Task: estimate the AM05 result for ordered ZnGe0.5Si0.5N2 (I-42m) (-2% strain applied along the [001] axis).
Answer: volume 10.7 Å³ per atom

Q: What does r2SCAN give for orthorhombic LaScO3 (Pnma) (+1.6% biaxial strain in the (001) plane, other dimensions held)?
A: The lowest optical phonon at the zone centre (negative if imaginary) is 88.02 cm⁻¹, the mean electronic relative permittivity is 4.608 and the long-wavelength refractive index (mean over directions) is 2.147.
In the lab, LaScO3 (Pnma) shows a refractive index of 2.15 (film, ellipsometry at 400 nm).

Q: What does HSE06 give for CoFe7N2 (I4/mmm)?
A: The net magnetic moment is 2.16 μB per atom.

Task: estimate the HSE06 result for L12 GeNi3 (Pm-3m) (-0.8% strain applied along the [111] axis).
Answer: lowest optical phonon at the zone centre (negative if imaginary) 157.3 cm⁻¹

Task: estimate the PBEsol result for O8SeTe3 (Pm) (remark: doubtful: it includes the strain energy of another functional's geometry).
Answer: energy of mixing from SeO2 and TeO2 in the Pmc21 structure 0.438 meV/atom

Q: What does r2SCAN+rVV10 give for CaTiO3 (R-3)?
A: The volume is 12.0 Å³ per atom.
When CaTiO3 (Pnma) is measured, the volume is 11.18 Å³/atom (298 K, diffraction).

Task: estimate the PET-OMat-S+D3(BJ) (machine-learned potential) result for Cu2GeSe3TeZn (Cm) (remark: without LO-TO splitting).
Answer: highest zone-center phonon frequency 253 cm⁻¹

Q: What does rVV10 give for FMnTe (P3m1) (remark: not the ground state)?
A: The density of states within about 0.2 eV of the Fermi level is 0.376 states/eV per atom, the mean Fermi velocity is 4.133 10⁵ m/s, the spin polarisation near the Fermi level is 58.75 %, the shear modulus (Hill average) is 7.38 GPa, the Young's modulus (Hill average) is 20.68 GPa and the elastic constant C11 is 70.72 GPa.

Task: estimate the rSCAN result for rock-salt sodium bromide (Fm-3m) (uniaxial strain ∥ [110]: +2%, transverse dimensions constant).
Answer: mean electron effective mass 0.32 electron masses

Task: estimate the SCAN+rVV10 result for Al7P5As2 (R3m).
Answer: mean electron effective mass 0.32 electron masses

Q: What does r2SCAN50+SOC give for ordered Cd0.6Zn0.4S0.2Te0.8 (R3m)?
A: The calculated smallest direct gap is 3.157 eV.

Task: estimate the r2SCAN+D3(BJ) result for HfS5SeSn2 (Cm) (-3% strain applied along the [001] axis) (remark: without LO-TO splitting).
Answer: highest zone-center phonon frequency 334 cm⁻¹

Q: What does r2SCAN give for Pb2Se3Te2Zn3 (R3m) (at the lattice parameters of Cd2Zn3Se3Te2)?
A: The lowest optical phonon at the zone centre (negative if imaginary) is -38.61 cm⁻¹.

Q: What does PBEsol give for Au5Mo (Cmmm) (remark: not the ground state)?
A: The volume is 16.8 Å³ per atom.

Q: What does optB88-vdW give for Hf2Se6Ti (C2/m)?
A: The volume is 24.5 Å³ per atom.

Task: estimate the PBEsol result for H6HgRuSr (R3m).
Answer: calculated smallest direct gap 2.202 eV

Task: estimate the PBEsol result for antifluorite dicalcium silicide.
Answer: calculated smallest direct gap 0.469 eV
Experimentally, Ca2Si (Pnma) has a band gap of 0.9 eV (298 K).

Task: estimate the PBEsol+D3(BJ) result for GaInMg6Sr (P4mm).
Answer: density of states within about 0.4 eV of the Fermi level 0.387 states/eV per atom

Task: estimate the mBEEF result for C3NbTa2Ti3 (P3m1).
Answer: density of states within about 0.2 eV of the Fermi level 0.984 states/eV per atom

Task: estimate the LDA result for Ba2SrS3 (P-3m1).
Answer: hole mass (harmonic mean over directions) 0.489 m_e

Q: What does r2SCAN give for CdZnO2 (R3m)?
A: The lowest optical phonon at the zone centre (negative if imaginary) is 26.96 cm⁻¹ and the lattice thermal conductivity across the c axis at 300 K is 8.281 W/(m K).

Task: estimate the LDA result for AgHf2In (P4/mmm).
Answer: formation energy -0.15 eV per atom

Q: What does MS-PBEl give for Mg4ZnCd3Hg4 (P-43m) (on the lattice of Mg4ZnCd3In4)?
A: The density of states within about 0.4 eV of the Fermi level is 0.385 states/eV per atom.

Q: What does r2SCAN+rVV10 give for Ge3S2Se3Te (P3m1)?
A: The lowest optical phonon at the zone centre (negative if imaginary) is -31.78 cm⁻¹.